Computed values

## LiLa2C3O9F in P-6m2
PBEsol results
enthalpy of formation: -2.44 eV per atom

## Cl4 Na1 Nb1 O1 in C2, monoclinic
HSE06+D3(BJ) results
lowest q = 0 optical phonon frequency ν_opt (minus sign if imaginary): -39.85 1/cm

## body-centered cubic potassium metal, (001) plane strained biaxially by +2%
LDA results
calculated band gap: 0.00 eV
measured: unstrained K (Im-3m): band gap 0 eV (a metal, no gap)

## Ni3In2Sn in P6/mmm
AM05 results
atomic volume: 16.7 Å^3/atom

## calcium molybdate in P2_1/c, monoclinic
LDA results
enthalpy of formation: -2.48 eV per atom
measured: CaMoO4 (tetragonal, I41/a): formation enthalpy -1546 kJ/mol (298 K)

## ordered Cd0.2Zn0.8Se0.2Te0.8 in R3m, rhombohedral
PET-OMAD-S+D3(BJ) (machine-learned potential) results
enthalpy of formation: -0.33 eV per atom

## Pt2Ge in P63/mmc, on the lattice of Ni2Ge
SevenNet-l3i5 (machine-learned potential) results
remark: without LO-TO splitting
highest optical phonon frequency at Γ: 319 1/cm

## F2 Li2 S1 Se1 Sr2 in P4mm, tetragonal
r²SCAN results
volumetric mass density: 3.842 g/cm^3
average nearest-neighbour interatomic distance: 2.478 angstrom
lattice constant a: 4.043 angstrom
unit cell dimension c: 8.942 angstrom
average Li-site bond length (8 nearest neighbors): 2.683 angstrom

## Ir2 Zr1 in Cmmm, orthorhombic
r²SCAN results
enthalpy of formation: -0.86 eV per atom

## Mg4TeO7 in R3
SCAN results
remark: doubtful: it includes the strain energy of another functional's geometry
enthalpy of formation: -1.56 eV per atom

## N1 O1 P1 in I2_12_12_1, orthorhombic, uniaxially strained by +0.8% along [100]
PBEsol results
energy relative to the unstrained structure: 0.228 meV/atom
stress along the uniaxial loading direction (positive for tension): 0.726 GPa

## Al1 As2 B5 N4 in P3m1, trigonal
PET-OMat-S (machine-learned potential) results
lowest q = 0 optical phonon frequency ν_opt (minus sign if imaginary): 73.10 1/cm